Formula & Space group & Case & Theory & Remark & Result & expt. \\
\hline
ZnSiN2 & R3m, No. 160 & biaxially strained by -0.75% in the (0001) plane & PBEsol+D3(BJ) & - & directional harmonic mean hole mass ⟨1/mh*⟩⁻¹ 0.596 m_e & - \\
In2S3 & Cc, No. 9 & - & GGA-PBEsol & without LO-TO splitting & ω_max(Γ) 333 cm-1 & In2S3 (tetragonal defect spinel, I41/amd): highest zone-centre phonon = 367 cm⁻¹ (Raman scattering) \\
gamma-CuTi-type ZrAg & - & uniaxial strain ∥ [110]: +3.6% & r²SCAN & - & average volume per atom 20 A^3/atom & unstrained ZrAg (P4/nmm): volume = 19.85 Å³/atom (diffraction) \\
TiTaW2 & P4/mmm, No. 123 & - & PET-OMat-S (machine-learned potential) & - & average volume per atom 17 A^3/atom & - \\
antifluorite Mg2Si & - & - & GGA-PBEsol & - & lattice parameter a 6.324 angstrom; volumetric mass density 2.014 g/cm^3; mean distance to the closest neighbouring atom 2.739 angstrom; minimum first-shell distance around Si 2.739 angstrom; longest Si bond length in the first coordination shell 2.739 angstrom & a = 6.338 Å (cubic), density = 2 g/cm³ (293 K, approximate value) \\
sphalerite-type CdSe & - & biaxially strained by +1% in the (001) plane & GLLB-SC & - & directional harmonic mean hole mass ⟨1/mh*⟩⁻¹ 0.237 m_e & unstrained CdSe (P63mc): hole mass = 0.6 m_e \\
Zr2HfC & P63/mmc, No. 194 & - & GGA-PBE & - & mean density of states in a window of roughly ±0.2 eV centred on EF 0.522 states/eV per atom & - \\
ordered Al0.5Ga0.5Sb & P-4m2, No. 115 & - & GGA-PBEsol & - & Hill-averaged shear modulus GH 29.97 GPa; Young's modulus E in the Hill approximation 75.69 GPa; highest Γ-point phonon frequency of the simulation cell 325.8 cm-1; mixing enthalpy with respect to F-43m GaSb and F-43m AlSb 4.145 meV atom⁻¹; Hill-averaged Poisson ratio 0.263; longitudinal sound velocity vl (polycrystalline) 4.369 km/s & - \\
Ga3BP4 & P-43m & - & PET-OMat-S (machine-learned potential) & - & formation energy from the elements -0.3 eV/atom & - \\
SrMg2N2 & P-3m1 & +1.6% biaxial strain in the (0001) plane & HSE06+D3(BJ) & - & calculated minimum direct energy gap 2.826 eV & - \\
HfSc3B8 & P6/mmm, No. 191 & - & GGA-PBEsol & - & mean density of states in a window of roughly ±0.4 eV centred on EF 0.246 states/eV per atom; Hill-averaged shear modulus GH 220.0 GPa; Young's modulus E in the Hill approximation 493.2 GPa; elastic stiffness constant C11 547.2 GPa; elastic stiffness constant C12 52.58 GPa; elastic stiffness constant C13 86.20 GPa & - \\
ordered Ga0.5Al0.5N & P4/mmm, No. 123 & uniaxial strain ∥ [001]: -1% & GGA-PBEsol & - & strain energy 0.858 meV atom⁻¹; uniaxial normal stress (compression negative) -3.051 GPa & - \\
HfWRuC & P-6m2 & - & r²SCAN & - & formation energy from the elements -0.3 eV/atom & - \\
wurtzite GaN & P63mc & - & PET-OMat-S+D3(BJ) (machine-learned potential) & - & average volume per atom 12 A^3/atom & volume = 11.52 Å³/atom (diffraction) \\
NbC & Cmcm, No. 63 & at the lattice parameters of NbB & GGA-PBEsol & - & mean density of states in a window of roughly ±0.2 eV centred on EF 0.557 states/eV per atom; Fermi-surface average of vF 5.739 10⁵ m/s; orientationally averaged unscreened plasma frequency 7.119 eV; ⟨ρλ⟩ (orientational average) 6.519 10⁻¹⁶ Ω m² & - \\
B2 CoAl & Pm-3m & +2.25% uniaxial strain along [110] & GGA-PBE & doubtful & Fermi-surface average of vF 2.856 10⁵ m/s & - \\